Computed values

| Compound | Space group | Functional | Volume per atom [Å³/atom] | expt. |
|---|---|---|---|---|
| δ′-Ti$_2$N | - | r2SCAN | 12.6 | volume 12.58 Å³/atom (diffraction) |
| Ag2TiWO6 | R3 | CHGNet 0.3.0 (machine-learned potential) | 12.1 | - |
| Mg$_2$CaAsN | C2/m | PET-MAD-S 1.6 (machine-learned potential) | 21.3 | - |
| Al$_4$GaAs$_3$Sb$_2$ | R3m | PET-OMat-S (machine-learned potential) | 26.2 | - |
| Bi$_3$SbS$_2$Te$_2$Se$_2$ | Cm | r2SCAN+D3(BJ) | 29.7 | - |
| CuAu-ordered In$_{0.5}$Ga$_{0.5}$Sb | P$\bar{4}$m2 | rev-vdW-DF2 | 33.4 | - |
| CdZnGeSiO$_6$ | R3 | PBE | 10.7 | - |
| ZnAu$_3$ | P$\bar{6}$m2 | PET-OMAD-S (machine-learned potential) | 16.3 | ZnAu3 (Cmce): volume 16.26 Å³/atom (diffraction) |